Computed values

epsilon-FeSi [P2<sub>1</sub>3, #198] (+1% biaxial strain parallel to (111)) was studied in PET-MAD-S 1.6 (machine-learned potential) (remark: without LO-TO splitting), where its top zone-centre optical mode equals 463 cm^-1. Measurements on unstrained FeSi (cubic, P213) find a highest zone-centre phonon of 466 cm⁻¹ (single crystal, 20 K, infrared reflectivity with Kramers-Kronig analysis). Within GGA-PBE, LiBeAs (lithium beryllium arsenide) [P4/nmm, #129] (uniaxial ε_[100] = +2%, ε<sub>⊥</sub> = 0) is found to have an average electron effective mass of 0.32 m_0.